DFT results

compound & symmetry & system & functional & remark & result & expt. \\
\hline
Sr$_2$PtZn & No. 160 & - & DFT (PBEsol) & - & ΔE$_f$ -0.56 eV per atom & - \\
Zr4AlC2P & P-6m2 & - & DFT (PBEsol) & - & density of states within about 0.2 eV of the Fermi energy 0.462 states/eV per atom; Hill shear modulus 98.18 GPa; aggregate Young's modulus Y (VRH) 241.6 GPa; elastic stiffness coefficient c$_{11}$ 271.1 GPa; elastic stiffness coefficient c$_{12}$ 81.14 GPa; elastic stiffness coefficient c$_{13}$ 95.21 GPa & - \\
Sn$_2$Ge$_3$Se$_6$ & No. 5 & - & r2SCAN meta-GGA & - & ρ 5.507 g/cm^3; mean nearest-neighbor separation 2.656 Å; cell parameter a 6.919 Å; b 12.11 Å; cell length c 7.054 Å; conventional unit-cell parameter β 108.5 ° & - \\
Cu$_2$ZnSnSe$_4$ (CZTSe) & No. 121 & - & vdW-DF-C09 & without LO-TO splitting & highest optical phonon frequency at Γ 225 1/cm & Cu2ZnSnSe4 (I-4): highest zone-centre phonon = 236 cm⁻¹ (powder, Raman) \\
PdSiTe & No. 216 & at the lattice parameters of PdGeTe & HISS+SOC & - & density of states within about 0.2 eV of the Fermi energy 0.099 states/eV per atom & - \\
Zr2AgAl & P4/mmm & - & DFT (PBEsol) & - & volume per atom 18.8 A^3/atom & - \\
CuBiTe & No. 31 & - & DFT (PBEsol) & - & ΔE$_f$ -0.01 eV per atom & - \\
ZrZnCu & No. 187 & at the lattice parameters of ZrAuCu & HSE06 hybrid DFT & - & density of states within about 0.2 eV of the Fermi energy 0.564 states/eV per atom; average band velocity magnitude at E$_F$ 4.342 10⁵ m/s & - \\